* B5N2P2As (I-4m2): GFN1-xTB (tight binding) average electron effective mass 0.41 m_0
* Pd3In (Pm-3m), (111) plane strained biaxially by -1.5%: HSE06 hybrid DFT volume 16 Å3/atom
* GeSi3 (P-6m2), (0001) plane strained biaxially by -3%: r²SCAN-L volume 20 Å3/atom
* ZrTiNb4Mo6 (C2/m): r2SCAN meta-GGA frequency of the lowest Γ-point optical mode (negative values denote imaginary frequencies) 126.3 cm⁻¹
* Pb2Sn2Se2STe (Pmmm): optB86b-vdW (remark: doubtful: the cell and its end members may not have kept one structure) energy of mixing ΔE_mix (reference states: Pb2Sn2Se3Te and Pb2Sn2S3Te, both in space group Pmmm) 0.770 meV per atom
* γ′-Ni3Al (Pm-3m), +1% uniaxial strain along [001]: EAM (force field) E(ε) − E(0) 0.389 meV per atom, uniaxial stress (tension positive) 1.187 GPa
* C3Si2 (I41/amd): r2SCAN meta-GGA ρ_calc 3.277 g/cc, average nearest-neighbor distance ⟨dNN⟩ 1.726 Å, unit cell dimension a 2.797 Å, c 23.89 Å, mean C-site bond distance (CN = 4) 1.713 Å
* BaAu2SnS2Se2 (C2): BEEF-vdW formation energy per atom -0.8 eV per atom
* BaSbAs (Amm2), external pressure of 3 GPa: HSEsol calculated band-gap energy 0.0 eV
* TlBiF6 (R-3m): DFT (PBEsol) (remark: doubtful: two programs disagree under PBEsol) calculated band-gap energy 2.1 eV
* TaNbP2 (Pmm2), -0.75% biaxial strain in the (010) plane: r2SCAN meta-GGA density of states within about 0.2 eV of the Fermi energy 0.095 states/eV per atom, E(ε) − E(0) 1.933 meV per atom, direction-averaged in-plane stress σip (positive for tension) -2.600 GPa
* Ga4InN5 (Immm): HSE06 hybrid DFT calculated band-gap energy 1.7 eV [experimental value: Ga4InN5 (alloy, P63mc): band gap = 2.66 eV (film, 45 nm, band-edge photoluminescence peak)]
* lead sesquioxide (P2_1/c), +1% [100] uniaxial strain: r2SCAN meta-GGA frequency of the lowest Γ-point optical mode (negative values denote imaginary frequencies) 39.96 cm⁻¹, average electronic part of the relative permittivity 6.515, direction-averaged n(0) 2.553
* BaCaAu2P2 (P-3m1): HSE06 hybrid DFT calculated band-gap energy 0.0 eV
* Ba2HgGe (Fm-3m): HSE06 hybrid DFT (remark: doubtful) calculated band-gap energy 0.3 eV
* VZn2Al (P4/mmm), same cell size and shape as NbZn2Al: r2SCAN meta-GGA average nearest-neighbor distance ⟨dNN⟩ 2.750 Å, mean V-site bond distance (CN = 12) 2.770 Å
* Pt9Al2Sn (P-3m1): HISS frequency of the lowest Γ-point optical mode (negative values denote imaginary frequencies) 52.46 cm⁻¹
* Mn3Co (Pmmm): MEAM (force field) frequency of the lowest Γ-point optical mode (negative values denote imaginary frequencies) 111.3 cm⁻¹
* GaInSSe (R3m): DFT (PBEsol) arithmetic mean of the Voigt and Reuss shear moduli 23.78 GPa, Hill Young's modulus EH 61.98 GPa, C11 89.46 GPa, C12 40.91 GPa, C13 34.52 GPa, C33 76.09 GPa
* Cu2Al2SeS3 (C2), -1% [010] uniaxial strain: HSE06 hybrid DFT calculated band-gap energy 2.9 eV
* CdCu2GeTeSe3 (Cm): HSE06 hybrid DFT calculated band-gap energy 0.8 eV
* platinum monosulfide (P4_2/mmc), -0.5% [100] uniaxial strain: GFN1-xTB (tight binding) volume 19 Å3/atom [experimental value: unstrained PtS (P42/mmc): volume = 18.36 Å³/atom (diffraction)]
* MgLi2SiTe4 (I-42m): PET-OMat-S (machine-learned potential) bulk modulus 27 GPa
* Ta2HfC3 (Immm): MACE-MPA-0 (machine-learned potential) frequency of the lowest Γ-point optical mode (negative values denote imaginary frequencies) 109.9 cm⁻¹
* In4NP2As (R3m), at 2 GPa: PET-MAD-S 1.6 (machine-learned potential) (remark: without LO-TO splitting) highest phonon wavenumber at q = 0 (without LO–TO splitting) 529 cm⁻¹
* HfPdCuIn (F-43m): HSE03 volume 17 Å3/atom
* CoPt7 (Fm-3m): PBEsol+SOC (remark: doubtful) density of states within about 0.2 eV of the Fermi energy 1.462 states/eV per atom
* ZrZnIn2 (P4/mmm), external pressure of 1.5 GPa: SevenNet-0 (machine-learned potential) frequency of the lowest Γ-point optical mode (negative values denote imaginary frequencies) 88.29 cm⁻¹
* La2Pd2PBiO2 (P4mm): r²SCAN+D3(BJ)-ATM volume 20 Å3/atom
* Ga3AlPAs3 (Amm2), (001) plane strained biaxially by +0.75%: GFN1-xTB (tight binding) frequency of the lowest Γ-point optical mode (negative values denote imaginary frequencies) 48.96 cm⁻¹
* Cd2OS (P3m1), external pressure of 2 GPa: r2SCAN meta-GGA frequency of the lowest Γ-point optical mode (negative values denote imaginary frequencies) 37.41 cm⁻¹
* InAsO4 (Cmcm): DFT (PBEsol) shear sound speed (polycrystalline) 2.766 km/s, θD from the mean sound velocity 388.6 K